Simulation summary

InGa2AlO6 [R3, No. 146]
functional: PBEsol
remark: without LO-TO splitting
highest optical phonon frequency at Γ: 670 1/cm

LiC [Immm, No. 71], +2% biaxial strain in the (001) plane, other dimensions held
functional: MACE-MPA-0 (machine-learned potential)
remark: without LO-TO splitting
highest optical phonon frequency at Γ: 1764 1/cm
observed: unstrained LiC (Immm): highest zone-centre phonon = 1872 cm⁻¹ (powder, Raman at room temperature)

Cs4PbCTe [R3m, No. 160]
functional: PET-OMat-S+D3(BJ) (machine-learned potential)
remark: without LO-TO splitting
highest optical phonon frequency at Γ: 627 1/cm

ordered Ge0.125Si0.875 [Cm, No. 8]
functional: r2SCAN
remark: without LO-TO splitting
highest optical phonon frequency at Γ: 510 1/cm